## Ge3O4 (Pbam)
r²SCAN results
volume: 12.9 Å³/atom

## Sr5Au2Bi (I4/mcm, tetragonal)
r²SCAN results
formation energy: -0.78 eV/atom

## ZnMo2O4 (P1, triclinic)
r2SCAN+U results
formation energy: -1.80 eV/atom

## BaPd2In2Ga (P4/mmm, tetragonal)
r²SCAN results
shear modulus: 26.5 GPa
Young's modulus: 69.5 GPa
Poisson ratio: 0.31
density: 7.38 g/cm³
hydrostatic bulk modulus: 58.1 GPa
universal anisotropy index: 4.4

## Ru2CrSi (Fm-3m)
r²SCAN results
electron density of states mass: 2.6 m_e
effective density of conduction states at 300 K: 1.1e+20 per cm³
distance to the next conduction band of its spin: 0.00 eV
hole mass: 0.36 m_e
hole density of states mass: 0.36 m_e
effective density of valence states at 300 K: 5.5e+18 per cm³

## CoPa2SnO8 (Cmmm, orthorhombic)
r2SCAN+U results
formation energy: -2.94 eV/atom

## Sr6In5Sn (Cmmm, orthorhombic)
r²SCAN results
colour CIELAB (L*): 79
colour CIELAB (a*): 8
colour CIELAB (b*): -3
colour CIELAB (C*): 8

## Ni2(SeO3)F2 (Pnma)
HSE06 results
calculated least direct gap: 5.01 eV

## RaSr2Mn2Si4O14 (C2, monoclinic)
r2SCAN+U results
elastic constant (C44): 57.4 GPa
elastic constant (C55): 57.5 GPa
elastic constant (C66): 15.0 GPa
elastic constant (C15): -3.2 GPa
elastic constant (C25): -5.6 GPa
elastic constant (C35): -3.4 GPa

## C14H10O5 (C2/c, monoclinic)
r2SCAN+rVV10 results
mean electron effective mass: 5.00 m_e

## Pt5InP (P4/mmm, tetragonal)
r²SCAN results
mean Bader basin volume (Pt): 17.3 Å³
mean Bader basin volume (In): 12.8 Å³
mean Bader basin volume (P): 10.8 Å³

## Y2Rh4Ga3Al (P-4m2, tetragonal)
r²SCAN results
colour CIELAB (L*): 78
colour CIELAB (a*): 2
colour CIELAB (b*): -3
colour CIELAB (C*): 4

## Ra2UTiO6 (I4/mmm)
r2SCAN+U shifted to the HSE06 gap results
calculated onset above band gap: 0.07 eV
onset of direct absorption at 10 per μm: 2.69 eV
direct absorption at 589 nm: 0.00 per μm
efficiency of an ideal solar cell 0.5 μm thick by direct absorption: 14.8 %

## Cr2ZrO8 (Pmn21)
HSE06 results
calculated band gap: 3.60 eV

## K6AgF12 (R-3)
r²SCAN results
mean electron effective mass: 14.00 m_e

## La2Ir3Al9 (Cmcm, orthorhombic)
r²SCAN results
states at Fermi level with spin-orbit coupling: 0.36 per eV per atom
cohesive energy with spin-orbit coupling: 5.11 eV/atom

## Y2Ni3IrGa4 (P-4m2, tetragonal)
r²SCAN results
resistivity times mean free path along worst axis: 20.3 ×10⁻¹⁶ Ω m²

## AuIrF6 (P-1), 193Ir Mössbauer spectrum
r²SCAN results
isomer shift against Ir metal (Ir): -1.50 mm/s

## LaMgZn10 (Pmmm, orthorhombic)
r²SCAN results
colour CIELAB (L*): 86
colour CIELAB (a*): -1
colour CIELAB (b*): 1
colour CIELAB (C*): 2

## Sr3PdCu (P21/m, monoclinic)
r²SCAN results
states at the Fermi level: 0.59 per eV per atom

## C6H9Cl3O3 (P21, monoclinic)
r2SCAN+rVV10 results
volume: 11.4 Å³/atom
expt.: volume 11.90 Å³/atom (123 K, diffraction)

## LaPd9Bi2 (P4/mmm, tetragonal)
r²SCAN results
reflectance (450 nm): 55 %
reflectance (550 nm): 58 %
reflectance (633 nm): 60 %
reflectance (650 nm): 60 %

## La3Pt2AuIn3 (P-62m, hexagonal)
r²SCAN results
volume: 24.5 Å³/atom

## Na3Mn2Se4 (C2/c, monoclinic)
r2SCAN+rVV10 shifted to the HSE06 gap results
refractive index at 589 nm (at 17° from a): 2.09
refractive index at 589 nm (along b): 2.41
refractive index at 589 nm (at 14° from c): 2.79